First-principles data

L12 FePd3 (Pm-3m), +4.5% biaxial strain in the (110) plane, other dimensions held
functional: OFR2
magnetization M: 1.08 μ_B/atom
experiment: unstrained FePd3 (Pm-3m): saturation moment per atom 1.09 μB (experimental moment per formula unit)

CaLaPdZn2 (Imm2), -1.2% biaxial strain in the (100) plane
functional: MGGAC
electronic DOS in a window of about ±0.2 eV centered on the Fermi energy: 0.674 states/eV per atom